Calculated properties

[SG4] wurtzite aluminum arsenide, -3.6% uniaxial strain parallel to [0001]: V/N = 22 Å³ per atom; vs observed: unstrained AlAs (F-43m): volume 22.67 Å³/atom (diffraction)
[PBEsol] TaCu2In (Fm-3m): V/N = 15 Å³ per atom
[MACE-MPA-0 (machine-learned potential)] MgZn3S2Se2 (R3m), -0.5% uniaxial strain along [0001]: V/N = 23 Å³ per atom
[r²SCAN+D3(BJ)-ATM] lanthanum lutetium bismuth oxide (La₃Lu₃Bi₂O₆) (Cm, monoclinic): V/N = 20 Å³ per atom